formula; symmetry; system; experiment; method; remark; result
anatase TiO₂; #141; +2% biaxial strain in the (001) plane; unstrained TiO2 (anatase, I41/amd): a = 3.8, c = 9.5 Å, density = 3.893 g/cm³ (298 K, X-ray diffraction); PBEsol; -; "lattice parameter a 3.845 angstrom; c-axis lattice parameter 9.288 angstrom; calculated density 3.863 g cm⁻³; avg. NN distance rNN 1.956 angstrom; shortest O–neighbor distance in the first coordination shell 1.956 angstrom; largest O–ligand distance in the first coordination shell 1.961 angstrom"
CoNiSi4; R-3m; +3% uniaxial strain along [0001]; -; PBE; -; "lattice parameter a 3.778 angstrom; c-axis lattice parameter 19.23 angstrom; calculated density 4.819 g cm⁻³; avg. NN distance rNN 2.330 angstrom; shortest Ni–neighbor distance in the first coordination shell 2.348 angstrom; largest Ni–ligand distance in the first coordination shell 2.415 angstrom"
Fe₅Co₃; #229; +3% biaxial strain in the (111) plane; -; PBEsol; -; "lattice parameter a 5.688 angstrom; calculated density 8.241 g cm⁻³; avg. NN distance rNN 2.388 angstrom; shortest Fe–neighbor distance in the first coordination shell 2.388 angstrom; largest Fe–ligand distance in the first coordination shell 2.487 angstrom; ε⊥ (normal to the (111) plane) -1.579 %"
ZrTi2Zn2Sn2; Fmmm; -3% biaxial strain in the (010) plane; -; PBE; -; "lattice parameter a 5.429 angstrom; lattice parameter b 9.722 angstrom; c-axis lattice parameter 9.486 angstrom; calculated density 7.365 g cm⁻³; avg. NN distance rNN 2.696 angstrom; shortest Ti–neighbor distance in the first coordination shell 2.714 angstrom"
Sr₂TiMnO₆; #225; -; -; LDA; not the ground state; "lattice parameter a 7.592 angstrom; calculated density 5.678 g cm⁻³; avg. NN distance rNN 2.037 angstrom"
Ba₂ZnAsBi; #46; +0.8% uniaxial strain along [100]; -; PBE; -; "lattice parameter a 6.985 angstrom; lattice parameter b 7.150 angstrom; c-axis lattice parameter 14.03 angstrom; calculated density 5.912 g cm⁻³; avg. NN distance rNN 2.973 angstrom; shortest Bi–neighbor distance in the first coordination shell 2.911 angstrom"
WP; #187; at 2.5 GPa; WP (Pnma) at ambient pressure: density = 12.365 g/cm³ (X-ray); PBEsol; -; "lattice parameter a 3.201 angstrom; c-axis lattice parameter 3.190 angstrom; calculated density 12.60 g cm⁻³; avg. NN distance rNN 2.441 angstrom; minimum W–neighbor distance d_min 2.441 angstrom"
Y₂Mn₁₂GaGe₁₁; #183; -; -; PBE; -; "lattice parameter a 5.180 angstrom; c-axis lattice parameter 16.30 angstrom"
Sn₃Ge₄SeTe₆; #8; -1% biaxial strain in the (001) plane; -; r²SCAN; -; "lattice parameter a 7.773 angstrom; lattice parameter b 4.237 angstrom; c-axis lattice parameter 25.10 angstrom; calculated density 6.057 g cm⁻³; avg. NN distance rNN 2.847 angstrom; shortest Se–neighbor distance in the first coordination shell 2.623 angstrom"
SrAl₄O₇; #15; -1.2% uniaxial strain along [100]; "SrAl4O7 (C2/c): a = 13.039, b = 9.011, c = 5.536 Å (crystal structure refinement, on the paper's own axes); SrAl4O7 (β, orthorhombic, Cmme): density = 4.84 g/cm³ (single crystal, X-ray density, phase prepared at high pressure)"; PBEsol; -; "lattice parameter a 12.94 angstrom; lattice parameter b 9.078 angstrom; c-axis lattice parameter 5.559 angstrom; calculated density 3.259 g cm⁻³; avg. NN distance rNN 1.813 angstrom; shortest O–neighbor distance in the first coordination shell 1.730 angstrom"
cubic Li₃Bi; -; -; a = 6.708 Å (cubic), density = 4.98 g/cm³ (cubic); PBEsol; -; "lattice parameter a 6.645 angstrom; calculated density 5.202 g cm⁻³; avg. NN distance rNN 2.877 angstrom"
MoTi2Se6; C2/m; -; -; r²SCAN+rVV10; -; "lattice parameter a 17.97 angstrom; lattice parameter b 3.450 angstrom; c-axis lattice parameter 6.157 angstrom; calculated density 5.790 g cm⁻³; avg. NN distance rNN 2.530 angstrom; conventional-cell β 90.02 °"
InAlPAs; Pmm2; +0.5% uniaxial strain along [001]; -; PBEsol; -; "lattice parameter a 4.060 angstrom; lattice parameter b 4.087 angstrom; c-axis lattice parameter 5.801 angstrom; calculated density 4.273 g cm⁻³; avg. NN distance rNN 2.452 angstrom; shortest As–neighbor distance in the first coordination shell 2.461 angstrom"
CsCu₂Br₃; #63; at 2 GPa; CsCu2Br3 (Cmcm): a = 9.871, b = 12.348, c = 5.813 Å (diffraction, on the paper's own axes); PBEsol; -; "lattice parameter a 9.382 angstrom; lattice parameter b 11.67 angstrom; c-axis lattice parameter 5.516 angstrom; calculated density 5.497 g cm⁻³; avg. NN distance rNN 2.598 angstrom; shortest Cu–neighbor distance in the first coordination shell 2.413 angstrom"
HfSnSe2Te2; Pm; -; -; r²SCAN+D3(BJ); -; "lattice parameter a 6.617 angstrom; lattice parameter b 3.830 angstrom; c-axis lattice parameter 6.985 angstrom; calculated density 6.664 g cm⁻³; avg. NN distance rNN 2.732 angstrom; conventional-cell β 90.53 °"
Zr₂TiMoS₈; #10; +2% uniaxial strain along [100]; -; rev-vdW-DF2; -; "lattice parameter a 6.139 angstrom; lattice parameter b 3.454 angstrom; c-axis lattice parameter 11.46 angstrom; calculated density 3.983 g cm⁻³; avg. NN distance rNN 2.468 angstrom; shortest Mo–neighbor distance in the first coordination shell 2.460 angstrom"